First-principles data

When ScAg2F5 (Immm) (under 1.5 GPa pressure) is calculated with PET-OMAD-S (machine-learned potential), the atomic volume is 13.9 Å³/atom.
When CuScSSe (C2/m) is calculated with SevenNet-l3i5+D3(BJ) (machine-learned potential), the atomic volume is 18.8 Å³/atom.
When W2VNb (Fm-3m) is calculated with r²SCAN+rVV10, the atomic volume is 15.6 Å³/atom.
When Mn3N (P6322) is calculated with r2SCAN meta-GGA (remark: not the ground state), the atomic volume is 11.5 Å³/atom.
We ran DFT (PBEsol) on Hg3CdTe4 (R3m) (under 0.5 GPa pressure) and found that its atomic volume is 34.0 Å³/atom.
When Zn2SSe (P3m1) is calculated with r2SCAN meta-GGA, the atomic volume is 21.1 Å³/atom.
We ran DFT (PBEsol) on Zn2HfO4 (Imma) and found that its atomic volume is 11.7 Å³/atom.
We ran TM on MnSTe (F-43m) (remark: doubtful: the cell isn't fully relaxed) and found that its atomic volume is 18.5 Å³/atom.
When Mg3HgSe3Te (P3m1) (+1.2% isotropic strain within the (11-20) plane) is calculated with B3LYP+SOC, the atomic volume is 30.0 Å³/atom.
When FeIr3Al2 (P-3m1) is calculated with r2SCAN meta-GGA, the atomic volume is 13.5 Å³/atom.
We ran r²SCAN+SOC on AuAg3La2Si4 (C222) (under 1.5 GPa pressure) and found that its atomic volume is 19.4 Å³/atom.
When Sn2GeSi (P-4m2) (under 2 GPa pressure) is calculated with GFN1-xTB (tight binding), the atomic volume is 27.2 Å³/atom.
When Zn2Rb2OSe2 (C2/m) (+2% axial strain in the [100] direction) is calculated with r²SCAN+D3(BJ), the atomic volume is 23.7 Å³/atom.
When Ga2NiSe4 (P-42m) is calculated with SCAN+rVV10, the atomic volume is 23.2 Å³/atom.
When ZnBeSe2 (I-42d) is calculated with DFT (PBEsol), the atomic volume is 19.4 Å³/atom.
We ran r²SCAN+SOC on ZrZn5Ga (P4/mmm) and found that its atomic volume is 17.0 Å³/atom.
When PbCoFeMo (F-43m) is calculated with r2SCAN meta-GGA, the atomic volume is 14.7 Å³/atom.
We ran DFT (PBEsol) on GaMn2V (I4/mmm) (remark: doubtful) and found that its atomic volume is 11.8 Å³/atom. When GaMn2V (Fm-3m) is measured, the volume is 14.15 Å³/atom (diffraction).
We ran AM05 on In2Cu2Zn2TiZr (P-4m2) and found that its atomic volume is 16.1 Å³/atom.
We ran r2SCAN meta-GGA on Sn4PbSeTe4 (I4mm) (+2% isotropic strain within the (100) plane) and found that its atomic volume is 33.3 Å³/atom.
When AgK2LiO2 (I4/mmm) is calculated with r²SCAN+D3(BJ), the atomic volume is 19.1 Å³/atom.
When ZnCaLi2Sb2 (P-4m2) is calculated with PET-OMat-S (machine-learned potential), the atomic volume is 26.2 Å³/atom.
We ran r2SCAN meta-GGA on BiTeSe (C2/m) and found that its atomic volume is 32.2 Å³/atom.
We ran rMS-RPBEl on ZnCuPt2 (Pmm2) and found that its atomic volume is 13.8 Å³/atom.